Computed values

SnPdCu4 in C2 / HSE12s / density of states within about 0.2 eV of the Fermi energy 0.190 states/eV per atom
SbGaS3 in R3m / N12 / effective mass of electrons 0.45 mₑ
C4H5N3Se5 in P-1 / HSE06+D3(BJ) / calculated smallest direct gap 1.942 eV
Ir3FeHf4 in I4/mmm / BLYP+SOC / density of states within about 0.2 eV of the Fermi energy 0.711 states/eV per atom / highest spin magnetic moment among all atomic sites 1.387 μ_B / maximum absolute site-resolved orbital moment m_orb 0.034 μ_B
SrLaVO4 in Fmm2 / PBEsol (remark: doubtful: it relaxed to a cell whose proportions differ from the given one's by over 8%) / calculated band gap E_g 0.00 eV
Zn3Al3Si2TaO14 in P321 / r²SCAN-L (remark: doubtful) / direction-averaged hole mass m_h (harmonic mean) 5.613 mₑ
Ir2NbYSb2 in Pmn2_1 / r2SCAN / ΔE_f -0.92 eV atom⁻¹
CrSrF6 in R-3m / r2SCAN / cell volume per atom 12.5 Å³ per atom [measured: volume = 12.52 Å³/atom (diffraction)]
YMn2Ga2 in I4/mmm / PBEsol (remark: not the ground state) / ΔE_f -0.27 eV atom⁻¹
Hf5N4 in I4/m, ε_biax = -3.6% in the (110) plane, all other strains zero / CHGNet 0.3.0 (machine-learned potential) / E(ε) − E(0) 60.68 meV/atom / average in-plane stress (tensile positive) -22.53 GPa
SnLi4SiS6 in Cm / r²SCAN+SOC / calculated smallest direct gap 1.910 eV
SnMn8 in I4/mmm, ε_[001] = +2%, uniaxial / PET-OMat-S (machine-learned potential) / cell volume per atom 11.9 Å³ per atom